| Compound | Symmetry | Case | Functional | Remark | Result | observed |
|---|---|---|---|---|---|---|
| 1T-PdSe2 | P-3m1 | at 10 GPa | r²SCAN | without LO-TO splitting | highest zone-center phonon 242 cm-1 | PdSe2 (orthorhombic puckered pentagonal layered, Pbca) at ambient pressure: highest zone-centre phonon = 271.5 cm⁻¹ (300 K, Raman) |
| TiAgAl | P63/mmc | on the lattice of TiPdAl | r²SCAN | - | lowest optical phonon at the zone centre (negative if imaginary) 85.94 cm⁻¹ | - |
| AlAsO₄ | I4̄ | - | HSE | - | volume 16.8 Å³/atom | AlAsO4 (P3121): volume = 13.68 Å³/atom (diffraction) |
| rocksalt SnSe | Fm3̄m | under uniaxial strain of -4.5% in the [111] direction, other dimensions fixed | GGA-PBEsol | - | energy relative to the unstrained cell 14.75 meV/atom; uniaxial stress, positive in tension -3.851 GPa | - |
| In2BiSbSe4Te2 | Cm | - | r2SCAN+D3(BJ) | - | density 6.571 g/cm³; mean distance to the nearest neighbour 2.832 Å; lattice constant a 21.00 Å; lattice constant b 4.086 Å; lattice constant c 7.075 Å; β of the conventional cell 109.7 ° | - |
| NiB | P63/mmc | - | HISS | - | density of states within about 0.2 eV of the Fermi level 0.283 states/eV per atom; mean Fermi velocity 7.279 10⁵ m/s | - |
| TaNbWMo | I4/mmm | - | r²SCAN | - | volume 16.7 Å³/atom | - |
| Rh₂CuZn₃ | Cmmm | fixed Rh₂AgZn₃ cell | r²SCAN | without LO-TO splitting | highest zone-center phonon 231 cm-1 | - |
| L12 Fe3Pt | Pm-3m | +2.4% biaxial strain in the (110) plane | r²SCAN | - | volume 13.3 Å³/atom | unstrained Fe3Pt (Pm-3m): volume = 12.97 Å³/atom (diffraction) |
| LaRu₂GeP | I4mm | +2% biaxial (001) strain at constant perpendicular cell length | HSE | without LO-TO splitting | highest zone-center phonon 334 cm-1 | - |
| GaAl₂BAs₄ | P3m1 | - | r2SCAN-L | - | formation energy -0.26 eV/atom | - |
| CaAgSCl | R3m | - | optPBE-vdW | - | electron effective mass 0.36 m_e | - |
| TiMoNi | Fmmm | - | HSE | - | density of states within about 0.2 eV of the Fermi level 0.721 states/eV per atom | - |
| LaLuCu₂O₂Se₂ | P4mm | - | r2SCAN+D4 | - | volume 16.7 Å³/atom | - |
| LaLuScAg₃ | I4/mmm | - | GGA-PBEsol | - | lowest optical phonon at the zone centre (negative if imaginary) 28.51 cm⁻¹ | - |
| Hg₂InAlI₄ | P1 | - | GGA-PBEsol | - | formation energy -0.55 eV/atom | - |
| AgCs₂GaF₆ | P3̄m1 | - | r²SCAN | - | density 4.538 g/cm³; mean distance to the nearest neighbour 2.202 Å; lattice constant a 6.256 Å; lattice constant c 6.017 Å; mean distance from the Cs site to its 9 nearest neighbours 3.137 Å | - |
| Hf2ZrIr6Pt3 | C2/m | -0.75% biaxial strain in the (001) plane | r²SCAN | - | lowest optical phonon at the zone centre (negative if imaginary) 90.14 cm⁻¹ | - |
| BaAl₂O₄ | P6₃22 | under uniaxial strain of +1.5% in the [11̄00] direction, other dimensions fixed | PET-MAD-S 1.6+D3(BJ) (machine-learned potential) | - | energy relative to the unstrained cell 1.502 meV/atom; uniaxial stress, positive in tension 2.156 GPa | - |
| Cs₂AgRhH₆ | P3̄m1 | - | evGW0@r2SCAN | - | computed smallest direct gap 4.716 eV | - |
| Ba₂CdAl₂O₆ | C2/m | - | GGA-PBEsol | - | static dielectric constant 25.0 | - |
| ScHfRuFe | F-43m | - | MACE-MPA-0 (machine-learned potential) | - | bulk modulus 168 GPa | - |
| Mg₂SiO₄ | I4̄2d | at p = 3 GPa | rigid-ion Morse (force field) | doubtful: it relaxed to a cell whose proportions differ from the given one's by over 8% | volume 11.3 Å³/atom | Mg2SiO4 (Pnma) at ambient pressure: volume = 10.37 Å³/atom (298 K, diffraction) |
| K2HOCl | P21/m | -1% uniaxial strain along [001] | r²SCAN | - | lowest optical phonon at the zone centre (negative if imaginary) 56.89 cm⁻¹; mean electronic relative permittivity 2.280; long-wavelength refractive index (mean over directions) 1.510 | - |
| MgO | P3m1 | +2.4% shear strain between [1-100] and [11-20] | GGA-PBEsol | - | computed smallest direct gap 3.432 eV | unstrained MgO (Fm-3m): band gap = 7.8 eV (direct) |
| KAgCdSe₂ | P2/c | - | PET-MAD-S 1.6+D3(BJ) (machine-learned potential) | - | volume 28.1 Å³/atom | - |
| alpha-MgCl2 | R-3m | - | PET-MAD-S 1.6+D3(BJ) (machine-learned potential) | - | volume 22.1 Å³/atom | volume = 21.88 Å³/atom (diffraction) |
| HfWB₂ | Amm2 | - | PET-OMAD-S (machine-learned potential) | - | bulk modulus 249 GPa | - |
| Pb2CuO4 | I4/mmm | - | HSE | without LO-TO splitting | highest zone-center phonon 573 cm-1 | - |
| ZnHg4Se2Te3 | I-4m2 | - | r²SCAN | - | density 7.383 g/cm³; mean distance to the nearest neighbour 2.702 Å; lattice constant a 4.479 Å; lattice constant c 31.58 Å; mean distance from the Zn site to its 4 nearest neighbours 2.668 Å | - |
| BeMg₂Zn₂Te₅ | R3m | - | r²SCAN | - | lowest optical phonon at the zone centre (negative if imaginary) 28.49 cm⁻¹ | - |
| C₂INO | P1̄ | fixed C₂BrNO cell | HSE06+BSE | - | binding energy of the lowest direct exciton 2.179 eV; energy of the lowest bright exciton 2.073 eV | - |